Calculated properties

At the DFT (PBEsol) level, SrMgGa4 (P-6m2) (remark: without LO-TO splitting) shows a highest Γ-point phonon frequency of 208 cm-1. At the HSE06 hybrid DFT level, ZnAl2SnN4 (Pm) (remark: without LO-TO splitting) shows a highest Γ-point phonon frequency of 761 cm-1. According to DFT (PBEsol), Li2O (Pnma) (+1.6% uniaxial strain along [100]) (remark: without LO-TO splitting) has a highest Γ-point phonon frequency of 664 cm-1. Experiment gives unstrained Li2O (antifluorite, Fm-3m) a highest zone-centre phonon of 520 cm⁻¹ (powder, Raman spectroscopy). At the PET-OMat-S (machine-learned potential) level, InGa5PSb5 (Pmm2) (remark: without LO-TO splitting) shows a highest Γ-point phonon frequency of 285 cm-1. According to DFT (PBEsol), Al2Sn2Se3S (Fmm2) (-4.5% uniaxial strain along [010], other dimensions held) (remark: without LO-TO splitting) has a highest Γ-point phonon frequency of 444 cm-1. According to HSE06 hybrid DFT, MgY3O (Pmmm) (remark: without LO-TO splitting) has a highest Γ-point phonon frequency of 344 cm-1. At the HSE06 hybrid DFT level, gamma-titanium monoaluminide (remark: without LO-TO splitting) shows a highest Γ-point phonon frequency of 298 cm-1. According to PET-MAD-S 1.6 (machine-learned potential), In2Ga2NSb3 (P3m1) (+3.6% shear strain between [11-20] and [0001]) (remark: without LO-TO splitting) has a highest Γ-point phonon frequency of 521 cm-1. At the DFT (PBEsol) level, RhNi2Sn (P4/mmm) (remark: without LO-TO splitting) shows a highest Γ-point phonon frequency of 255 cm-1. At the DFT (PBEsol) level, chalcopyrite copper thiogallate (I-42d) (+1.5% biaxial strain in the (001) plane) (remark: without LO-TO splitting) shows a highest Γ-point phonon frequency of 349 cm-1. Experimentally, unstrained CuGaS2 (chalcopyrite, I-42d) has a highest zone-centre phonon of 372 cm⁻¹ (Raman spectroscopy). At the HSE06 hybrid DFT level, Sn2Ge3S2Te3 (Cm) (remark: without LO-TO splitting) shows a highest Γ-point phonon frequency of 255 cm-1. At the r2SCAN meta-GGA level, V3Ru2Ir (C2/m) (remark: without LO-TO splitting) shows a highest Γ-point phonon frequency of 255 cm-1. According to PET-OMat-S (machine-learned potential), Ga4SnSb2Te (I-42m) (at 4 GPa) (remark: without LO-TO splitting) has a highest Γ-point phonon frequency of 246 cm-1. At the PET-OMat-S (machine-learned potential) level, La3AlC (Pm-3m) (remark: without LO-TO splitting) shows a highest Γ-point phonon frequency of 129 cm-1. According to SevenNet-0 (machine-learned potential), Nb2RuCu (Cmmm) (remark: without LO-TO splitting) has a highest Γ-point phonon frequency of 215 cm-1. At the r²SCAN+D3(BJ) level, WMo3S8 (P-6m2) (+1.12% shear strain between [1-100] and [0001]) (remark: without LO-TO splitting) shows a highest Γ-point phonon frequency of 476 cm-1. At the r2SCAN meta-GGA level, Zr3Ti6CN2 (C2/m) (+1.6% biaxial strain in the (001) plane) (remark: without LO-TO splitting) shows a highest Γ-point phonon frequency of 638 cm-1. According to DFT (PBEsol), Nb2VMn (Fm-3m) (remark: without LO-TO splitting) has a highest Γ-point phonon frequency of 273 cm-1. According to r2SCAN meta-GGA, Ca4AsP11 (P1) (remark: without LO-TO splitting) has a highest Γ-point phonon frequency of 472 cm-1. At the r2SCAN meta-GGA level, Zr4N (Cmmm) (remark: without LO-TO splitting) shows a highest Γ-point phonon frequency of 508 cm-1. According to MACE-MPA-0 (machine-learned potential), TiCr2 (Fd-3m) (-1.5% biaxial strain in the (001) plane) (remark: without LO-TO splitting) has a highest Γ-point phonon frequency of 368 cm-1. According to DFT (PBEsol), BeMgSn2As4 (I-42m) (remark: without LO-TO splitting) has a highest Γ-point phonon frequency of 505 cm-1. According to DFT (PBEsol), MgHgO2 (Pmmn) (remark: without LO-TO splitting) has a highest Γ-point phonon frequency of 591 cm-1. According to r2SCAN meta-GGA, antiferroelectric potassium cyanide (+6.75% shear strain between [001] and [100]) (remark: without LO-TO splitting) has a highest Γ-point phonon frequency of 2141 cm-1. At the DFT (PBEsol) level, zinc metatitanate (P-1) (-1% biaxial strain in the (001) plane) (remark: without LO-TO splitting) shows a highest Γ-point phonon frequency of 840 cm-1. At the SevenNet-l3i5 (machine-learned potential) level, arsenopyrite-type iridium dinitride (remark: without LO-TO splitting) shows a highest Γ-point phonon frequency of 807 cm-1. According to PET-MAD-S 1.6 (machine-learned potential), KLi2F3 (Immm) (+1.6% biaxial strain in the (010) plane, other dimensions held) (remark: without LO-TO splitting) has a highest Γ-point phonon frequency of 456 cm-1. At the DFT (PBEsol) level, Ca2Zn2SiAs (P-6m2) (remark: without LO-TO splitting) shows a highest Γ-point phonon frequency of 334 cm-1. According to rVV10, 1T-tantalum(IV) selenide (P-3m1) (remark: without LO-TO splitting) has a highest Γ-point phonon frequency of 250 cm-1. At the DFT (PBEsol) level, CdZn2SeTe2 (P2) (+1.2% uniaxial strain along [010]) (remark: without LO-TO splitting) shows a highest Γ-point phonon frequency of 200 cm-1. According to HSEsol, YAu2Ge2 (I4/mmm) (at 9 GPa) (remark: without LO-TO splitting) has a highest Γ-point phonon frequency of 339 cm-1. At the optB88-vdW level, Ca2BiI (R-3m) (remark: without LO-TO splitting) shows a highest Γ-point phonon frequency of 200 cm-1.